MACE-MPA-0 (machine-learned potential) predicts that Al<sub>10</sub>MoW [P312, #149] (remark: without LO-TO splitting) has an ω<sub>max</sub>(Γ) of 325 cm-1.
GGA-PBEsol gives I<sub>2</sub>Li<sub>4</sub>Se<sub>2</sub>Sr [P4/mmm, #123] (remark: without LO-TO splitting) an ω<sub>max</sub>(Γ) of 417 cm-1.
GGA-PBEsol gives antifluorite sodium oxide (remark: without LO-TO splitting) an ω<sub>max</sub>(Γ) of 281 cm-1.
GFN1-xTB (tight binding) gives 3R-MoSSe (under biaxial strain of -3% in the (0001) plane) (remark: doubtful: it relaxed to a cell whose proportions differ from the given one's by over 8%; without LO-TO splitting) an ω<sub>max</sub>(Γ) of 376 cm-1. When MoSSe (P3m1) is measured, the highest zone-centre phonon is 442 cm⁻¹ (film, 1 layer, 10 K, Raman).
SevenNet-l3i5 (machine-learned potential) predicts that InAlO3 [Cm] (remark: without LO-TO splitting) has an ω<sub>max</sub>(Γ) of 755 cm-1.
PET-OMAD-S (machine-learned potential) predicts that B2 AlPd (under uniaxial strain of -0.8% in the [110] direction) (remark: without LO-TO splitting) has an ω<sub>max</sub>(Γ) of 242 cm-1.
GGA-PBEsol gives COSrZr [P3m1, #156] (remark: without LO-TO splitting) an ω<sub>max</sub>(Γ) of 566 cm-1.
SevenNet-l3i5 (machine-learned potential) gives zinc oxide [P6<sub>3</sub>mc, #186] (remark: without LO-TO splitting) an ω<sub>max</sub>(Γ) of 528 cm-1.
GGA-PBE predicts that silicon carbide [F-43m, #216] (in the unit cell of GeC) (remark: without LO-TO splitting) has an ω<sub>max</sub>(Γ) of 654 cm-1. Experimentally, unstrained SiC (3C (zinc blende), F-43m) has a highest zone-centre phonon of 797.5 cm⁻¹ (292 K, FTIR reflectance).
SCAN predicts that zinc selenide [Fm-3m, #225] (remark: doubtful; without LO-TO splitting) has an ω<sub>max</sub>(Γ) of 25 cm-1. In experiments on ZnSe (zinc blende, F-43m), the highest zone-centre phonon is 205 cm⁻¹ (powder, 300 K, Raman scattering).
r2SCAN+rVV10 gives Li2NbBiO6 [R-3] (remark: without LO-TO splitting) an ω<sub>max</sub>(Γ) of 779 cm-1.
vdW-DF2 gives PbZnSSe [P3m1] (on the lattice of CdZnSSe) (remark: without LO-TO splitting) an ω<sub>max</sub>(Γ) of 346 cm-1.
SevenNet-0+D3(BJ) (machine-learned potential) gives B<sub>2</sub>F<sub>8</sub>Mg [P-3m1, #164] (remark: without LO-TO splitting) an ω<sub>max</sub>(Γ) of 1171 cm-1.
MACE-MPA-0+D3(BJ) (machine-learned potential) predicts that a nanosheet of platinum dioxide (isotropic in-plane strain of +0.8%) (remark: without LO-TO splitting) has an ω<sub>max</sub>(Γ) of 510 cm-1.
PET-MAD-S 1.6 (machine-learned potential) gives a nanosheet of MoSe<sub>4</sub>W (remark: without LO-TO splitting) an ω<sub>max</sub>(Γ) of 339 cm-1.
PET-OMAD-S (machine-learned potential) predicts that tetragonal SrC2 [I4/mmm] (remark: without LO-TO splitting) has an ω<sub>max</sub>(Γ) of 1856 cm-1. In experiments on SrC2 (I4/mmm), the highest zone-centre phonon is 1847 cm⁻¹ (powder, Raman).